First-principles data

Ge7Si [P3m1] by SevenNet-0 (machine-learned potential) -> formation energy 0.0 eV/atom
CdHgTe2 [P3m1] by PET-OMat-S+D3(BJ) (machine-learned potential) (remark: without LO-TO splitting) -> highest zone-center phonon 144 cm-1
Al2B2N3P [Pmm2] by HSE06@PBE -> computed band gap 1.9 eV
Li2TaNbO6 [R3], uniaxially strained by -0.75% along [0001] by PET-MAD-S 1.6 (machine-learned potential) -> energy relative to the unstrained cell 0.393 meV/atom, uniaxial stress, positive in tension -1.565 GPa
In2GaPSb2 [P3m1] by PET-MAD-S 1.6 (machine-learned potential) -> formation energy -0.2 eV/atom
antiperovskite La3AlN [Pm-3m] by GGA-PBE -> density of states within about 0.2 eV of the Fermi level 0.470 states/eV per atom
BaPd2CSe [P4mm], (100)-plane biaxial strain: +2% by LDA -> density of states within about 0.2 eV of the Fermi level 0.365 states/eV per atom
Al2AsSb [P3m1], +2% biaxial (0001) strain at constant perpendicular cell length by PET-OMAD-S (machine-learned potential) -> energy relative to the unstrained cell 8.633 meV/atom, mean in-plane stress, positive in tension 2.556 GPa
Cs3ZnCl5 [I4/mcm], +1% uniaxial strain along [100] by GGA-PBE -> computed band gap 4.6 eV
quartz-type germania by MACE-MPA-0 (machine-learned potential) -> energy relative to the P3121 structure 0.00 meV/atom
CsCdBr3 (cesium cadmium bromide) [P6_3/mmc], shear strain of +5.4% between the [11-20] and [1-100] directions by GGA-PBEsol -> energy relative to the unstrained cell 2.631 meV/atom, shear stress 0.460 GPa
LiCo3O6 [C2/m] by vdW-DF-C09 -> magnetic moment 0.2 μB/atom
Mo3WTe8 [Imm2] by SCAN (remark: doubtful: it includes the strain energy of another functional's geometry) -> formation energy -0.2 eV/atom
TaNbS5 [I4mm] by SevenNet-l3i5 (machine-learned potential) (remark: doubtful: it relaxed to a cell whose proportions differ from the given one's by over 8%; without LO-TO splitting) -> highest zone-center phonon 476 cm-1
Mn3Co3In2 [P-4m2] by GGA-PBEsol -> density 8.739 g/cm³, mean distance to the nearest neighbour 2.654 Å, lattice constant a 3.765 Å, lattice constant c 7.656 Å, mean distance from the In site to its 12 nearest neighbours 2.677 Å
RuCo3Si8 [C2/m], pressurized to 10 GPa by GGA-PBE -> lattice constant a 12.57 Å, lattice constant b 3.744 Å, lattice constant c 6.606 Å, density 5.424 g/cm³, mean distance to the nearest neighbour 2.291 Å, shortest distance from Ru to its first shell of neighbours 2.400 Å
palmierite-type strontium orthovanadate, uniaxially strained by +2.4% along [0001] by HSE -> computed band gap 5.2 eV [lab value: unstrained Sr3V2O8 (R-3m): band gap 3.45 eV (powder, 295 K, UV-visible diffuse reflectance)]
RuSi2 [Fm-3m], on the lattice of CoSi2 by PET-OMat-S (machine-learned potential) (remark: without LO-TO splitting) -> highest zone-center phonon 396 cm-1
alpha-tantalum hemicarbide, (0001)-plane biaxial strain: -1% by GGA-PBEsol -> strain normal to the (0001) plane 0.577 %
hexagonal lanthanum chloride [P6_3/m] by GGA-PBE -> static dielectric constant 10 [lab value: static permittivity 9.66 (hexagonal, single crystal, along c, 293 K, IR reststrahlen reflection fit)]
CrB-type nickel monoboride, uniaxially strained by -1.5% along [001] by GGA-PBEsol -> volume 8 Å³/atom [lab value: unstrained NiB (Cmcm): volume 8.02 Å³/atom (diffraction)]
InGaN2 [R-3m], pressurized to 16 GPa by GGA-PBEsol (remark: without LO-TO splitting) -> highest zone-center phonon 625 cm-1
SbGa3N2P2 [Pm], pressurized to 20 GPa by GGA-PBEsol -> lattice constant a 5.627 Å, lattice constant b 3.191 Å, lattice constant c 5.912 Å, density 6.588 g/cm³, mean distance to the nearest neighbour 2.038 Å
B3PAsSb [P3m1] by GGA-PBE (remark: without LO-TO splitting) -> highest zone-center phonon 761 cm-1